DFT results

- ordered Ge0.75Si0.25 in P-4m2, no. 115: GFN1-xTB (tight binding) volume 23.7 Å^3/atom
- MoNbSi6Ti in P2, no. 3: LAK (remark: doubtful: it includes the strain energy of another functional's geometry) E_form -0.41 eV atom⁻¹
- C3HfMoTa in C2/c, no. 15: PET-MAD-S 1.6 (machine-learned potential) volume 11.2 Å^3/atom
- GeO6Te2 in P21/c, no. 14, +3% uniaxial deformation along [001], cell otherwise fixed: PBEsol energy relative to the unstrained structure 1.929 meV/atom, uniaxial normal stress (compression negative) 1.765 GPa
- strontium iodide in Fm-3m, no. 225, (001)-plane biaxial strain: +3%, cell clamped out of plane: PBE+D3(BJ) hole effective mass (harmonic mean over directions) 0.614 m0, energy relative to the unstrained structure 13.42 meV/atom, mean in-plane stress σ_∥ (positive = tensile) 1.631 GPa
- NbMo3S8 in P-6m2: LDA volume 17.3 Å^3/atom
- TiSiO4 in P2, +2.25% uniaxial strain along [010]: SevenNet-0 (machine-learned potential) volume 17.1 Å^3/atom
- ordered Hf0.5Zr0.5O2 in R-3m, no. 166: LAK (remark: doubtful: it includes the strain energy of another functional's geometry) E_form -3.80 eV atom⁻¹
- CaZnO2 in P3m1, -4.5% biaxial strain in the (11-20) plane, other dimensions held: rigid-ion Morse (force field) energy relative to the unstrained structure 46.70 meV/atom, mean in-plane stress σ_∥ (positive = tensile) -12.18 GPa
- ordered Sn0.25Ge0.75 in P63mc, no. 186: GFN1-xTB (tight binding) minimum optical phonon frequency ω_min at the Γ point (imaginary modes negative) 26.89 cm^-1
- ordered Si0.5Ge0.5 in P21/m, no. 11, under biaxial strain of -1% in the (001) plane: PBEsol energy relative to the unstrained structure 2.486 meV/atom, mean in-plane stress σ_∥ (positive = tensile) -1.892 GPa
- In2GaAlO6 in P-6m2, -1.5% biaxial strain in the (11-20) plane: PBE lattice strain perpendicular to the (11-20) planes 1.552 %
- halite (sodium chloride): PBEsol D_calc 2.198 g/cm³, average nearest-neighbor distance ⟨d_NN⟩ 2.805 angstrom, unit-cell edge length a 5.611 angstrom, avg. NN distance at the Cl site (6 neighbors) 2.805 angstrom; vs experimental value: density = 2.17 g/cm³ (rock salt), a = 5.6 Å (single crystal)
- rhombohedral potassium hexafluoroarsenate in R-3, no. 148, uniaxial [11-20] strain of +3%: PBE+D3 energy relative to the unstrained structure -0.097 meV/atom, uniaxial normal stress (compression negative) 0.924 GPa
- CuAu-I ordered InGaAs2 in P-4m2: PBE (remark: doubtful) shear modulus (VRH average) 28.91 GPa, VRH Young's modulus 73.53 GPa, polycrystalline Poisson's ratio ν (Hill average) 0.272, Vickers hardness (empirical model) 4.366 GPa, longitudinal acoustic velocity (polycrystalline average) 4.205 km/s, v_t (polycrystal) 2.355 km/s
- SSeSn in C2/m, no. 12: PET-OMAD-S+D3(BJ) (machine-learned potential) volume 22.4 Å^3/atom
- ordered W0.25Mo0.75S1.75Se0.25 in P3m1, no. 156, under biaxial strain of +2% in the (0001) plane: PBE+D3(BJ) lattice strain perpendicular to the (0001) planes -0.663 %
- Au5Ca in F-43m, no. 216, under biaxial strain of -2% in the (111) plane: CHGNet 0.3.0 (machine-learned potential) volume 20.2 Å^3/atom
- WP in P-6m2, at 10 GPa: PBE unit-cell edge length a 3.193 angstrom, lattice parameter c 3.191 angstrom, D_calc 12.66 g/cm³, average nearest-neighbor distance ⟨d_NN⟩ 2.438 angstrom, shortest interatomic distance involving W 2.438 angstrom; vs experimental value: WP (Pnma) at ambient pressure: density = 12.4 g/cm³
- yttrium indium oxide in R32, no. 155: HSE06 theoretical band gap E_g 4.19 eV; vs experimental value: YInO3 (P63cm): band gap = 3.8 eV (powder, diffuse reflectance edge)
- tungsten(VI) oxide in Pbca, no. 61, uniaxial [001] strain of -1%: PET-OMat-S (machine-learned potential) (remark: doubtful) energy relative to the unstrained structure 2.425 meV/atom, uniaxial normal stress (compression negative) -5.339 GPa
- hcp cobalt: MS2 magnetic moment per atom 1.72 μB per atom; vs experimental value: saturation moment per atom = 1.716 μB (saturation value at 0 K)
- In2SbBi in P4mm, +0.75% biaxial strain in the (001) plane: r²SCAN (remark: doubtful) density of electronic states g(E) within roughly 0.4 eV on either side of the Fermi level 0.268 states/eV per atom
- Zr2GeSiS2 in P-4m2, -1.6% biaxial strain in the (001) plane: PBEsol volume 16.5 Å^3/atom
- 14H-silicon carbide, +1.6% uniaxial deformation along [1-100], cell otherwise fixed: PBEsol m_e* 0.44 m0; vs experimental value: unstrained SiC (phase not stated): electron mass = 0.6 m_e
- LiCl in P63mc, -2.4% biaxial strain in the (0001) plane, other dimensions held: PBEsol energy relative to the unstrained structure 5.173 meV/atom, mean in-plane stress σ_∥ (positive = tensile) -1.585 GPa
- Al2Ba3Si2 in Immm, no. 71: PBEsol volume 30.2 Å^3/atom; vs experimental value: volume = 29.86 Å³/atom (diffraction)
- GaAl2P3 in Cc, +2.4% biaxial strain in the (010) plane: PET-MAD-S 1.6+D3(BJ) (machine-learned potential) volume 20.9 Å^3/atom
- F2Fe4O9Sn2 in C2/m, no. 12: PBE+U E_form -1.89 eV atom⁻¹
- wurtzite SnC in P63mc: PET-OMat-S (machine-learned potential) volume 16.4 Å^3/atom
- C5Cr2Ta2Ti in I4/mmm, no. 139: r²SCAN E_form -0.45 eV atom⁻¹
- PtRuGeSi in Pmn21: MACE-MPA-0 (machine-learned potential) (remark: doubtful: it relaxed to a cell whose proportions differ from the given one's by over 8%; without LO-TO splitting) ω_max(Γ) 353 cm^-1